Computed values

## CdO₁₀S₂V₂ in Fddd, #70
PBE+U results
unit-cell parameter a: 7.577 Å
b-axis length: 11.76 Å
unit cell dimension c: 16.41 Å

## RuSiV in P6̄2m, #189
PET-OMat-S (machine-learned potential) results
remark: without LO-TO splitting
highest Γ-point phonon frequency: 472 1/cm

## face-centered cubic Ru
DFT-PBE results
N(E) within ~0.2 eV of E_F: 1.116 states/eV per atom
mean magnitude of the group velocity on the Fermi surface: 6.628 10⁵ m/s
isotropic shear modulus μ (Hill approximation): 185.6 GPa
Young's modulus E in the Hill approximation: 463.1 GPa
elastic constant C11: 469.8 GPa
elastic constant C12: 224.1 GPa
measured: Ru (P63/mmc): shear modulus = 172 GPa; Ru (hcp, P63/mmc): Young's modulus = 432 GPa

## MoO₆W in Pm, #6, +3% biaxial strain parallel to (001), zero out-of-plane strain
DFT-r2SCAN results
computed band gap E_g: 2.08 eV

## Na4AgCl5 in Immm, -1.5% uniaxial strain along [010]
DFT (LDA) results
computed band gap E_g: 2.33 eV

## HfO₄Zr in P4̄m2, #115, external pressure of 12 GPa
DFT-PBE results
change in cell volume: -5.869 %

## VNbO4 in P21/c
DFT-PBEsol results
minimum pair distance r_min around V sites: 1.971 Å

## O₄SiZr in Cmmm, #65
GW (G0W0@PBE) results
computed band gap E_g: 3.21 eV
measured: O4SiZr (I41/amd): band gap = 7.1 eV (estimate from synchrotron-excited luminescence spectra)

## rock-salt CaS, external pressure of 1.5 GPa
PET-MAD-S 1.6 (machine-learned potential) results
cell volume per atom: 22.7 Å3/atom
measured: CaS (Fm-3m) at ambient pressure: volume = 23.03 Å³/atom (diffraction)

## Ge2ZrTiO6 in Fm-3m
DFT (LDA) results
cell volume per atom: 12.1 Å3/atom

## CrTi2HfN4 in Pmmm, +2% biaxial strain in the (001) plane, other dimensions held
DFT-PBEsol results
mean nearest-neighbour distance: 2.114 Å
shortest Ti nearest-neighbour distance: 2.083 Å
longest Ti bond length in the first coordination shell: 2.207 Å

## MoNbS₃Se, ultrathin sheet, isotropic in-plane strain of -1%
GFN1-xTB (tight binding) results
N(E) within ~0.2 eV of E_F: 0.788 states/eV per atom
strain energy: 1.126 meV per atom
average in-plane stress (tensile positive): -0.861 N/m

## AgIn₃ in P6₃/mmc, #194
DFT-PBEsol results
cell volume per atom: 26.2 Å3/atom

## Hf₃N₄Zr in Cmmm, #65, -1% equibiaxial strain in (001)
DFT-PBE results
unit-cell parameter a: 6.377 Å
b-axis length: 9.008 Å
unit cell dimension c: 3.239 Å
calculated density: 12.19 g/cm3
mean nearest-neighbour distance: 2.241 Å
shortest N nearest-neighbour distance: 2.221 Å

## Hf₃O₈Zr in Pmm2, #25, +2.25% equibiaxial strain in (100)
DFT (LDA) results
computed band gap E_g: 4.25 eV

## Al₂InO₆Sc in P3̄m1, #164, external pressure of 6 GPa
TPSS results
computed band gap E_g: 3.23 eV

## Pb4SnSe4Te in R3m, -0.75% biaxial strain in the (0001) plane
GFN1-xTB (tight binding) results
strain energy: 0.765 meV per atom
average of the two in-plane principal stresses (tension taken as positive): -0.634 GPa

## Mg₇O₈Zn in P2/m, #10
DFT-r2SCAN results
unit-cell parameter a: 5.150 Å
b-axis length: 2.975 Å
unit cell dimension c: 9.862 Å
calculated density: 4.057 g/cm3
mean nearest-neighbour distance: 2.095 Å
β angle of the conventional unit cell: 100.0 deg

## LuGaAl2O6 in R3
DFT-r2SCAN results
directionally averaged hole effective mass (harmonic mean): 1.846 m0

## MgO₆PbSn₂ in R3, #146
DFT-PBE results
calculated density: 7.028 g/cm3
mean nearest-neighbour distance: 2.123 Å
unit-cell parameter a: 5.547 Å
unit cell dimension c: 15.03 Å
mean Pb-site bond distance (CN = 3): 2.429 Å

## BaO₆SrTi₂ in P4/mmm, #123, [001] axis strained uniaxially by +1%
GLLB-SC results
computed minimum vertical band gap: 3.894 eV
measured: BaO6SrTi2 (alloy, Pm-3m): smallest direct gap = 3.96 eV (film, optical transmittance)

## Ba2MnCoO6 in P4/mmm
DFT-PBEsol results
E_f: -2.03 eV atom⁻¹

## SnTe₄Zr in P3m1, #156
DFT-r2SCAN results
remark: doubtful: it includes the strain energy of another functional's geometry
E_f: -0.59 eV atom⁻¹

## MnNbSi in P6̄2m, #189
DFT-PBE results
net magnetization: 0.25 μB per atom